Simulation summary

According to vdW-DF-C09, AlWN2 in P-3m1 has a V/N of 9.3 Å³/atom.

At the DFT-PBE level, W (+1.5% biaxial strain in the (110) plane) shows a V/N of 16.4 Å³/atom. Experiment gives unstrained W (Im-3m) a volume of 15.85 Å³/atom (diffraction).

At the MACE-MPA-0+D3(BJ) (machine-learned potential) level, Hg4MgTe5 in Imm2 shows a V/N of 34.9 Å³/atom.

At the DFT-PBEsol level, trigonal Se in P3221 shows a V/N of 24.1 Å³/atom. When it is measured, the volume is 27.26 Å³/atom (diffraction).

At the DFT-r2SCAN level, Ca2Mg4SbBi3 in P3m1 shows a V/N of 29.7 Å³/atom.

At the DFT-PBE level, h-ScN in P63/mmc (started as P63/mmc) shows a V/N of 13.6 Å³/atom. As measured, ScN (Fm-3m) has a volume of 11.46 Å³/atom (diffraction).

According to MACE-MPA-0 (machine-learned potential), HfTi2TaO8 in Pm has a V/N of 11.7 Å³/atom.

At the PET-MAD-S 1.6 (machine-learned potential) level, Na2AuP in Cmcm (-0.5% uniaxial strain along [001]) shows a V/N of 21.5 Å³/atom.

According to DFT-PBEsol, Rb2KFeF6 in Fm-3m has a V/N of 17.4 Å³/atom. In experiments on it, the volume is 17.44 Å³/atom (293 K, diffraction).

According to PBE+D3(BJ), NbMo2ReS8 in Imm2 has a V/N of 17.4 Å³/atom.

According to DFT-PBEsol, Cd5S3Se2 in R3m has a V/N of 26.1 Å³/atom.

At the DFT-PBEsol level, Ni5Ge3 in C2/c (-3% biaxial strain in the (100) plane) shows a V/N of 11.7 Å³/atom.

At the GFN1-xTB (tight binding) level, ZrSe2 in Pca21 shows a V/N of 22.9 Å³/atom.

According to Stillinger-Weber (force field), cubic ZnS has a V/N of 19.7 Å³/atom. As measured, ZnS (F-43m) has a volume of 19.84 Å³/atom (diffraction).

According to PET-OMat-S (machine-learned potential), γ′-Fe4C (+1% biaxial strain in the (001) plane) has a V/N of 10.8 Å³/atom.

According to DFT-PBEsol, YScH6O6 in P-6 has a V/N of 7.9 Å³/atom.